Computed values

r²SCAN+U gives the Fe3(BO3)2 (011) surface [Pnnm, orthorhombic] (on: cation) an E_ads (H2O, metal/metalloid ion site) of -0.71 eV, an E_ads (NH3, metal/metalloid ion site) of -0.83 eV and an adsorption energy difference (H2O minus NH3) at a metal or metalloid cation site of 0.12 eV.
DFT-HSE06 gives KTlZn2(BO3)2 [P-1, triclinic] a calculated E_g^dir of 4.26 eV.
DFT-r2SCAN gives Lu2Sc4MoN8 [Cm] a formation enthalpy of -1.71 eV per atom.
DFT-HSE06 gives Mg4(CN2)N2 [Pnma, orthorhombic] a calculated band gap of 3.28 eV.
vdW-DF-cx predicts that Pd2ZrTe4 [P3m1, trigonal] has an atomic volume of 24.3 A^3/atom.
DFT-r2SCAN gives the ReAu5Bi3Sb3As6 (01-11) surface [P-3, trigonal] a specific surface energy of 0.45 J/m^2.
DFT-r2SCAN gives Sr23CePoTe7O48 [P-1, triclinic] a Debye velocity v_D of 3.43 km/s, a max. P-wave velocity V_P over all directions of 6.13 km/s, a speed of the slowest acoustic mode in its slowest direction of 2.59 km/s, a polycrystalline acoustic impedance of 31.8 MRayl and an amorphous limit of the lattice thermal conductivity at room temperature from the Cahill model of 0.95 W/(m K).
r²SCAN+rVV10 gives ordered Hg0.45Cd0.45Zn0.1Te0.2S0.8 [P-4, tetragonal] a magnetization M of 0.00 Bohr magnetons per atom.
r²SCANh gives Mg8Cd15Zn8PtO32 [C2/m, monoclinic] a calculated SOC-corrected band gap of 0.97 eV, a ρ of 7.20 g/cm3 and a formation energy with respect to competing phases of 102 meV atom⁻¹.
r²SCAN+rVV10 predicts that GdIn10GaGe6Te36 [P1, triclinic] has a formation enthalpy of -0.19 eV per atom.
r²SCAN+rVV10 gives Cs4Li3MgSbTe3 [C2/m, monoclinic] an atomic volume of 35.1 A^3/atom.
DFT-r2SCAN gives CoNi [R-3m, rhombohedral] a highest magnetic moment on any atom of 1.96 μ_B, a μ_0M_s of 1.41 T, an abs(P(E_F)) of 77 % and a FM stabilisation energy against the most favourable competing order of 24 meV per magnetic atom. When CoNi (alloy, Fm-3m) is measured, the saturation moment per atom is 1.235 μB (magnetic induction). When CoNi (Fm-3m) is measured, the ordered moment is 1.8 μB (for Co, neutron diffraction).
r²SCAN+rVV10 gives K7Sc8SbSe18 [C2/m, monoclinic] a magnetization M of 0.00 Bohr magnetons per atom.
DFT-r2SCAN predicts that Nb3Ga [P4/mmm, tetragonal] has a bulk modulus K of 170 GPa. In the lab, Nb3Ga (Pm-3n) shows a bulk modulus of 198 GPa (powder).
DFT-r2SCAN gives CsErO2 [P63/mmc, hexagonal] a ρ of 7.68 g/cm3 and a formation energy with respect to competing phases of -22 meV atom⁻¹.
DFT-HSE06 gives Cd4ZnO5 [R3m] a calculated E_g^dir of 1.08 eV. As measured, Cd0.8Zn0.2O (alloy, Fm-3m) has an optical gap of 2.52 eV (film, Optical gap).